A 2D form of β-ClNZr (1 monolayer) was studied in DFT-LDA, where its calculated smallest direct gap equals 2.073 eV. Experimentally, bulk ClNZr (R-3m) has a smallest direct gap of 3.4 eV (at an unstated temperature, by optical absorption).
N substituting for O in ZrO2 [P42/nmc] (1 in 16) was studied in DFT (PBEsol), where its net spin moment of the cell equals 1 μB and its largest spin moment on one atom equals 0.225 μB.
SnPS3 [R-3] was studied in GLLB-SC (remark: doubtful: differences from other cells or methods may come from unequal k-meshes, smearings or other settings), where its electron effective mass equals 0.98 m_e.
The (110) surface of PdPb4 [Ccce] (11.8 Å film) was studied in PET-MAD-S 1.6 (machine-learned potential), where its surface energy equals 0.53 J/m2.